Simulation summary

Task: estimate the DFT-LDA result for In3P2As (P3m1) (+0.75% biaxial strain in the (0001) plane) (remark: without LO-TO splitting).
Answer: maximum zone-center phonon frequency (no LO-TO splitting) 325 cm⁻¹

Q: What does r2SCAN meta-GGA give for HgZn<sub>3</sub>S<sub>3</sub>Te (Cm, #8) (under uniaxial strain of -1.5% in the [001] direction)?
A: The total energy per atom referenced to zero strain is 0.943 meV per atom and the uniaxial stress (+ tensile, − compressive) is -0.867 GPa.

Task: estimate the DFT (PBE) result for ordered Sn<sub>0.5</sub>Ge<sub>0.5</sub>O<sub>2</sub> (Pmn2<sub>1</sub>, #31) (+1.5% strain along the [100] axis, no transverse cell relaxation).
Answer: effective mass of electrons 0.16 m_e

Task: estimate the SCAN result for InGaAsBi (Pmm2, #25).
Answer: calculated electronic band gap 0.0 eV

Q: What does DFT (PBE) give for epsilon-FeSi (remark: without LO-TO splitting)?
A: The maximum zone-center phonon frequency (no LO-TO splitting) is 467 cm⁻¹.
When it is measured, the highest zone-centre phonon is 436 cm⁻¹ (cubic B20, Raman scattering).

Q: What does CHGNet 0.3.0+D3(BJ) (machine-learned potential) give for Ga<sub>2</sub>ScN<sub>3</sub> (P6<sub>3</sub>mc, #186) (under uniaxial strain of +1.6% in the [11-20] direction)?
A: The volume is 12 Å^3/atom.

Task: estimate the PET-MAD-S 1.6 (machine-learned potential) result for ordered Zr<sub>0.5</sub>Ti<sub>0.5</sub>Si (Cmmm, #65).
Answer: lowest zone-centre optic mode frequency (negative when imaginary) 46.69 cm⁻¹

Q: What does DFT (PBE) give for In<sub>3</sub>Na<sub>5</sub>O<sub>4</sub> (Pmm2, #25)?
A: The volumetric mass density is 3.857 g/cm^3, the mean nearest-neighbour distance is 2.270 angstrom, the cell parameter a is 3.524 angstrom, the b-axis lattice constant is 7.839 angstrom, the c-axis lattice parameter is 8.157 angstrom and the mean distance between the sodium site and the 2 closest atoms is 2.338 angstrom.

Q: What does MACE-MPA-0 (machine-learned potential) give for TiTaCSi (R3m, #160)?
A: The volume is 14 Å^3/atom.

Q: What does r2SCAN meta-GGA give for Ru<sub>2</sub>CoNi<sub>2</sub>Si<sub>10</sub> (R3m, #160) (P = 8 GPa)?
A: The density of electronic states g(E) within roughly 0.4 eV on either side of the Fermi level is 0.292 states/eV per atom.

Q: What does rev-vdW-DF2 give for AlBAs2 (C2/m)?
A: The volume is 18 Å^3/atom.

Task: estimate the DFT (PBEsol) result for willemite-II Si<sub>3</sub>N<sub>4</sub> (under uniaxial strain of -2% in the [111] direction).
Answer: calculated electronic band gap 3.8 eV
In the lab, unstrained Si3N4 (amorphous) shows a band gap of 5.0 eV (approximate value).

Q: What does r2SCAN meta-GGA give for TaNbN2 (P3m1) (at 5 GPa)?
A: The cell parameter a is 3.128 angstrom, the c-axis lattice parameter is 18.12 angstrom, the volumetric mass density is 9.790 g/cm^3, the mean nearest-neighbour distance is 1.962 angstrom, the d<sub>min</sub>(N–first shell) is 1.950 angstrom and the maximum distance from N to its first-shell neighbors is 2.107 angstrom.

Q: What does PBE+U give for Mn<sub>2</sub>Bi<sub>2</sub>Pb<sub>4</sub>O<sub>13</sub> (Imm2, #44)?
A: The largest single-site spin moment (m<sub>max</sub>) is 3.230 μB.

Q: What does DFT (PBE) give for ordered Ga<sub>1.5</sub>Al<sub>0.5</sub>O<sub>3</sub> (Cm, #8) ([100], [010] shear strain component = +4.5%)?
A: The effective mass of electrons is 0.26 m_e.

Task: estimate the DFT (PBEsol) result for GaPO<sub>4</sub> (C222<sub>1</sub>, #20) (under uniaxial strain of -1.6% in the [010] direction).
Answer: directional harmonic mean hole mass ⟨1/m<sub>h</sub>*⟩⁻¹ 3.680 m_e, total energy per atom referenced to zero strain 0.381 meV per atom and uniaxial stress (+ tensile, − compressive) -0.491 GPa

Task: estimate the DFT (PBEsol) result for Ta<sub>4</sub>Nb<sub>3</sub>C<sub>7</sub> (R-3m, #166) ((0001)-plane biaxial strain: -1.5%).
Answer: relative change in the (0001) interplanar spacing 1.144 %

Task: estimate the DFT (PBEsol) result for ZnTe (P6<sub>3</sub>mc, #186) (remark: without LO-TO splitting).
Answer: maximum zone-center phonon frequency (no LO-TO splitting) 196 cm⁻¹
Experiment gives ZnTe (zinc blende, F-43m) a highest zone-centre phonon of 177 cm⁻¹ (single crystal, 300 K, off-resonance Raman).

Task: estimate the DFT-LDA result for Mn3Ag2Al5 (P4/mmm).
Answer: magnetic moment 0.6 μB/atom

Q: What does r2SCAN meta-GGA give for fcc Co?
A: The volume is 11 Å^3/atom.
In the lab, Co (Fm-3m) shows a volume of 11.17 Å³/atom (diffraction).

Q: What does DFT (PBEsol) give for Pd2PtCo3O6 (C2/m) (+0.75% biaxial strain in the (010) plane)?
A: The volume is 10 Å^3/atom.

Task: estimate the DFT-LDA result for InBi (F-43m) (remark: doubtful).
Answer: density of electronic states g(E) within roughly 0.2 eV on either side of the Fermi level 0.140 states/eV per atom

Q: What does DFT-LDA give for TiSi<sub>3</sub>O<sub>8</sub> (R3m, #160) (P = 1.5 GPa)?
A: The calculated minimum vertical band gap is 4.433 eV.

Task: estimate the r2SCAN meta-GGA result for Pb<sub>2</sub>MgSSe<sub>2</sub> (Immm, #71) (+3% biaxial strain parallel to (010), zero out-of-plane strain).
Answer: calculated minimum vertical band gap 1.410 eV

Q: What does DFT (PBEsol) give for fcc Ni?
A: The compression modulus is 227 GPa.
Measurements on it find a bulk modulus of 177.3 GPa (soft).

Task: estimate the DFT (PBE) result for InGaAlP<sub>3</sub> (P3m1, #156).
Answer: volumetric mass density 3.721 g/cm^3, mean nearest-neighbour distance 2.414 angstrom, cell parameter a 3.987 angstrom, c-axis lattice parameter 19.73 angstrom and mean distance between the phosphorus site and the 4 closest atoms 2.452 angstrom

Task: estimate the DFT (PBE) result for Li<sub>2</sub>TaNbO<sub>6</sub> (R-3, #148) (under uniaxial strain of +0.8% in the [1-100] direction) (remark: doubtful).
Answer: effective mass of electrons 0.62 m_e

Task: estimate the MS2 result for Ti<sub>2</sub>NbW<sub>3</sub>Al<sub>10</sub> (P4mm, #99) ((110)-plane biaxial strain: +3%).
Answer: density of electronic states g(E) within roughly 0.4 eV on either side of the Fermi level 0.504 states/eV per atom

Task: estimate the PW91 result for In (Pm-3m).
Answer: density of electronic states g(E) within roughly 0.2 eV on either side of the Fermi level 0.578 states/eV per atom and average electron speed at the Fermi level 12.84 10⁵ m/s

Task: estimate the PET-OMat-S+D3(BJ) (machine-learned potential) result for Ga<sub>2</sub>In<sub>2</sub>AsSb<sub>3</sub> (Pm, #6) ((100)-plane biaxial strain: -3%).
Answer: total energy per atom referenced to zero strain 18.11 meV per atom and half-trace of the in-plane stress tensor (compression negative) -3.297 GPa

Q: What does r2SCAN meta-GGA give for VAsBr (Cmmm, #65)?
A: The magnetic moment is 0.1 μB/atom.

Q: What does rigid-ion Morse (force field) give for Li<sub>8</sub>SnO<sub>6</sub> (P6<sub>3</sub>cm, #185)?
A: The elastic stiffness coefficient c<sub>44</sub> is 25.71 GPa, the Poisson's ratio from the Hill-averaged bulk and shear moduli is 0.403, the v<sub>L</sub> (polycrystal) is 6.634 km/s, the transverse sound velocity v<sub>t</sub> of the polycrystalline aggregate is 2.670 km/s and the Debye temperature from elastic constants is 416.5 K.